ZrTi4Nb3N8 [R3m, No. 160] (under an applied pressure of 10 GPa) was studied in r²SCAN, where its mean atomic volume equals 10.0 Å³ per atom. Pd [Fm-3m] was studied in PBEsol, where its mean atomic volume equals 14.6 Å³ per atom. Measurements on Pd (Fm-3m) find a volume of 14.75 Å³/atom (diffraction). Within rigid-ion Morse (force field), Ba2SrTi3O9 [Cmmm] (-0.75% uniaxial strain along [001]) is found to have a mean atomic volume of 12.5 Å³ per atom. Within PET-OMat-S (machine-learned potential), CoPd [R-3m] is found to have a mean atomic volume of 13.4 Å³ per atom.